orthorhombic molybdenum mononitride [Pnma, orthorhombic], uniaxial strain ε = -1.6% along [001] by r2SCAN meta-GGA → volume per atom 10.0 Å³ per atom [experiment: unstrained MoN (P63mc): volume 10.01 Å³/atom (diffraction)]